First-principles data

crystal & space group & case & method & remark & result & measured \\
\hline
(100) NbWSi₄ surface & C2/m & 4.0 Å film & DFT (PBE) & - & density of states within about 0.2 eV of the Fermi level 0.919 states/eV per atom & - \\
wurtzite CdSe & P63mc & (11-20) surface, 4.3 Å film & HSE06@PBE & - & electron affinity 3.48 eV & CdSe (hexagonal, P63mc): electron affinity = 4.95 eV \\
CoNiGeSi₃ & - & film with its surfaces parallel to the (112̄0) planes, about 8 Å thick, with Pt for the outermost Co & DFT (PBEsol) & - & density of states within about 0.2 eV of the Fermi level 0.196 states/eV per atom & - \\
(110) GeAlAsSe surface & P4/mmm & 10.9 Å film & rVV10 & - & work function 4.38 eV & - \\
Ba₂SrSn₃O₉ & P3̄m1 & - & PBE+D3(BJ) & - & calculated band gap 0.28 eV & - \\
WTaS3Se & P3m1 & - & DFT-LDA & - & density of states within about 0.4 eV of the Fermi level 0.353 states/eV per atom & - \\
HfSnTe₄ & I4̄ & Vac_{Sn} (q = 0) center, under -1.2% of biaxial strain in the (001) plane, 30-atom cell, from the pure elements & DFT (PBE) & - & defect formation energy 1.21 eV & - \\
(101̄0) alpha-zirconium surface & - & 11.0 Å film & DFT (PBEsol) & - & density of states within about 0.4 eV of the Fermi level 1.388 states/eV per atom & - \\
diamond (carbon) & - & (111) facet, 16.5 Å film, hydrogen-capped & r2SCAN meta-GGA & - & surface energy relative to the bulk and H2 molecules -0.953 J/m² & - \\
costibite CoSbS & Pmn21 & (100) surface, 9.1 Å film & r2SCAN meta-GGA & - & work function 4.93 eV & - \\
ZnSiCS & R3m & P_{C} center, 1 in 7 & DFT (PBE) & - & density of states within about 0.4 eV of the Fermi level 0.229 states/eV per atom & - \\
YTaO4 & P21/c & (010) surface, 4.9 Å film & DFT (PBEsol) & - & ionization energy 7.65 eV & - \\
TaNbN₂ & P6̄m2 & Bi_{Ta} center, 1 in 9 & r2SCAN+SOC & doubtful: it includes the strain energy of another functional's geometry & substitution energy 6.99 eV & - \\
KNaSe & F-43m & (110) surface, 5.2 Å film & DFT (PBEsol) & - & mean distance to the nearest neighbour 2.950 Å; distance between the film's outermost nuclei 3.347 Å; shortest distance between two atoms 2.825 Å & - \\
rock-salt TlBr & Fm-3m & (001) surface, 13.5 Å film & DFT (PBE) & - & surface energy 0.06 J/m2 & - \\
Sr₃CrN₃ & P6₃/m & - & r2SCAN meta-GGA & - & density of states within about 0.4 eV of the Fermi level 0.213 states/eV per atom & - \\
WC-type NbN & P-6m2 & (11-20) surface, 8.8 Å film & DFT (PBE) & - & density of states within about 0.2 eV of the Fermi level 0.547 states/eV per atom & - \\
LuScGa2O6 & P-3m1 & - & DFT (PBE) & doubtful: it includes the strain energy of another functional's geometry & energy of mixing from LuGaO3 and ScGaO3 in the P63/mmc structure 7.767 meV/atom & - \\
Ta₂Se₅ & Pmmn & ultrathin sheet, 1 layer & HSE06@PBE & - & ionization energy 6.55 eV & - \\
CdZn2S2Te & P3m1 & P substituting for S (site 1 of 4), 1 in 12 & DFT (PBE) & doubtful: it includes the strain energy of another functional's geometry & substitution energy 1.42 eV & - \\
ScAlN2 & R-3m & (11-20) surface, 7.6 Å film & PET-OMat-S (machine-learned potential) & - & surface energy 2.60 J/m2 & - \\
(100) WMoSi₄ surface & C2/m & 3.9 Å film & DFT-LDA & - & surface energy 2.71 J/m2 & - \\
GaAlN₂ & P3m1 & Vac_{N} (q = 0) center (site 6 of 6), 48-atom cell & HSE06 hybrid DFT & - & calculated widest gap near the Fermi level 2.216 eV; calculated gap between filled and empty levels 0.000 eV & - \\
Sc5InN6 & C2/m & C substituting for N (next to 1 In and 5 Sc), 1 in 12 & DFT (PBEsol) & - & lattice constant a 16.57 Å; lattice constant b 3.202 Å; lattice constant c 5.508 Å; mean distance from the doped site to its 6 nearest neighbours 2.267 Å; change in volume per atom 0.900 % & - \\
Mn & Fm-3m & (001) surface, 10.5 Å film & DFT (PBE) & doubtful & calculated band gap 0.00 eV & bulk Mn (P4132): band gap = 0 eV (a metal, no gap) \\
(112̄0) calcium cyanamide surface & R3̄m & 7.4 Å film & DFT (PBEsol) & - & electron affinity 1.59 eV & - \\
Sn2GeSi & R3m & (11-20) surface, 4.3 Å film, hydrogen-capped & DFT (PBEsol) & doubtful: it includes the strain energy of another functional's geometry & surface energy relative to the bulk and H2 molecules 0.337 J/m² & - \\
MoCr2Ge6 & C222 & (001) surface, 20.0 Å film & r2SCAN meta-GGA & doubtful & work function 4.45 eV & - \\
ScInN2 & I41/amd & (001) surface, 4.5 Å film & MACE-MPA-0+D3(BJ) (machine-learned potential) & - & surface energy 1.40 J/m2 & - \\
(112̄0) anti-CdCl2-type diyttrium carbide surface & - & 5.3 Å film & DFT (PBEsol) & - & work function 2.97 eV & Y2C (R-3m): work function = 2.9 eV (polycrystal, photoelectron spectroscopy) \\
TiNiCd & P6̄2m & - & DFT-LDA & - & density of states within about 0.4 eV of the Fermi level 0.945 states/eV per atom & - \\
(110) NbNi₂Al surface & Fm3̄m & 4.2 Å film & r2SCAN meta-GGA & - & mean distance to the nearest neighbour 2.418 Å; distance between the film's outermost nuclei 2.108 Å; shortest distance between two atoms 2.412 Å & - \\